Computed values

ReIrCu2N6 [R-3] (at 4 GPa) was studied in PET-OMAD-S (machine-learned potential), where its volume equals 10 Å³/atom.

Within PET-MAD-S 1.6 (machine-learned potential), trigonal AlGa4BN6 [P3m1] is found to have a volume of 10 Å³/atom.

Within MS2, orthorhombic Ge7Si [Cmm2] (-1% biaxial strain in the (001) plane) is found to have a volume of 22 Å³/atom.

In the lab, GaInO3 (P63/mmc) shows a volume of 11.42 Å³/atom (diffraction). rhombohedral GaInO3 [R-3c] was studied in MACE-MPA-0+D3(BJ) (machine-learned potential), where its volume equals 11 Å³/atom.

As measured, unstrained Sn2P2O7 (P-1) has a volume of 15.01 Å³/atom (93 K, diffraction). alpha-Sn2P2O7 [P21/c] (+3% biaxial strain in the (001) plane) was studied in PET-OMat-S (machine-learned potential), where its volume equals 17 Å³/atom.

Within PBE, monoclinic ScLuSi2O7 [C2] is found to have a volume of 12 Å³/atom.

Ge15Si [P3m1] (+2.4% biaxial strain in the (0001) plane) was studied in Tersoff (force field), where its volume equals 23 Å³/atom.

Experimentally, NbNaO3 (Pbcm) has a volume of 11.88 Å³/atom (diffraction). Within PBEsol, T1-phase NbNaO3 is found to have a volume of 12 Å³/atom.

Within GFN1-xTB (tight binding), rhombohedral GeSi9 [R3m] is found to have a volume of 22 Å³/atom.

Within PBE, rhombohedral NbZrHf2O8 [R3m] is found to have a volume of 11 Å³/atom.

Within rSCAN, tetragonal NiCoRu2 [P4/mmm] is found to have a volume of 12 Å³/atom.

Within PET-MAD-S 1.6 (machine-learned potential), hexagonal TlGeN2 [P63/mmc] (at 3 GPa) is found to have a volume of 16 Å³/atom.